[HISS+SOC] Cu₂In₂STeSe₂ (C2): hole effective mass mh* harmonically averaged over directions = 0.277 m0, energy relative to the composition-weighted average of Cu₂In₂SSe₃ and Cu₂In₂STe₃ in their C2 forms = 6.051 meV per atom
[DFT-r2SCAN] Ag2AuCu (P4/mmm): DOS within ~0.2 eV of EF = 0.257 states/eV per atom, average electron speed at the Fermi level = 10.42 10⁵ m/s, direction-averaged ωp = 8.701 eV, in-plane Drude plasma frequency = 8.818 eV, c-axis Drude plasma frequency = 8.461 eV, direction-averaged ρλ = 8.634 10⁻¹⁶ Ω m²
[DFT-HSE06] KLiZrF₆ (P312) (remark: doubtful): hole effective mass mh* harmonically averaged over directions = 7.759 m0
[DFT-PBEsol] Zr₃RhSi₃Ge₂ (P6̄2m) (remark: without LO-TO splitting): top zone-centre optical mode = 344 cm⁻¹
[DFT-HSE06] K2Na4BiAs (Pmm2) (remark: doubtful: the gap is so narrow that the bands may be inverted): me* = 0.07 m0
[HSE12s] MoWTe₄ (P3̄m1), 2:2 superlattice: calculated band gap = 1.07 eV
[DFT-r2SCAN] Cs₂AuAs (Cmcm), at 8 GPa: lowest Γ-point phonon frequency excluding acoustic modes (imaginary reported as negative) = 49.88 cm⁻¹
[DFT-r2SCAN] Co₃Ag₂Ru₃ (P3m1), in the unit cell of Co₃Ag₂Cu₃: magnetic moment per atom = 0.82 μB per atom
[DFT-r2SCAN] CaLaNO (R3m): calculated band gap = 2.14 eV
[DFT-HSE06] Ir2Ni (P-3m1), -2% uniaxial strain along [11-20]: mean atomic volume = 13.3 Å^3/atom
[DFT-HSE06] AuCu3 (R-3m): DOS within ~0.4 eV of EF = 0.207 states/eV per atom
[r2SCAN+D3(BJ)] Pd₅SnSe₂ (I4/mmm), +3% (001) biaxial strain, out-of-plane dimension fixed (remark: doubtful): strain energy per atom = 14.17 meV per atom
[DFT-r2SCAN] orthorhombic BaSi₂ (Pnma), -3% axial strain in the [010] direction (remark: without LO-TO splitting): top zone-centre optical mode = 508 cm⁻¹ [experiment: BaSi2 (orthorhombic, Pnma): highest zone-centre phonon = 486 cm⁻¹ (film, Raman microscopy)]
[DFT-PBEsol] Be₃Mg₃S₅Te (P3m1): me* = 0.60 m0
[PET-OMat-S (machine-learned potential)] SrLaAuSTe₂ (Cmcm), biaxially strained by +1.6% in the (001) plane: strain energy per atom = 3.682 meV per atom, average in-plane stress (σxx + σyy)/2 (tensile > 0) = 1.206 GPa
[rSCAN] L12 ZrPt₃: mean atomic volume = 16.3 Å^3/atom [experiment: volume = 15.88 Å³/atom (diffraction)]
[DFT (LDA)] NbVNi2 (Imma): DOS within ~0.4 eV of EF = 0.898 states/eV per atom
[DFT (LDA)] Pb₂SSe (C2/m) (remark: doubtful: the gap is so narrow that the bands may be inverted): me* = 0.11 m0
[DFT-r2SCAN] CuHg2InTe4 (Cm), +3.6% biaxial strain in the (010) plane: strain energy per atom = 19.16 meV per atom, average in-plane stress (σxx + σyy)/2 (tensile > 0) = 2.547 GPa
[CHGNet 0.3.0+D3(BJ) (machine-learned potential)] BaZrWO₆ (P312): G_VRH = 25.38 GPa, E_VRH = 68.24 GPa, second-order elastic constant C11 = 166.3 GPa, second-order elastic constant C12 = 102.1 GPa, second-order elastic constant C13 = 45.26 GPa, second-order elastic constant C33 = 62.10 GPa
[DFT-PBEsol] Ni6Zn2C (Fm-3m): νH = 0.320, longitudinal wave velocity of the polycrystalline aggregate = 6.109 km s⁻¹, S-wave velocity of the polycrystalline material = 3.145 km s⁻¹, Debye characteristic temperature from elastic data = 480.5 K
[PET-OMAD-S (machine-learned potential)] BaCu2 (Fd-3m): lowest Γ-point phonon frequency excluding acoustic modes (imaginary reported as negative) = -56.27 cm⁻¹
[PET-OMAD-S (machine-learned potential)] Li₆H₅F (C2/m): mean atomic volume = 7.9 Å^3/atom
[DFT-r2SCAN] MoPtAl₂ (P4/mmm), biaxially strained by -3% in the (001) plane: DOS within ~0.2 eV of EF = 0.664 states/eV per atom, average electron speed at the Fermi level = 2.995 10⁵ m/s, strain energy per atom = 10.79 meV per atom, average in-plane stress (σxx + σyy)/2 (tensile > 0) = -5.052 GPa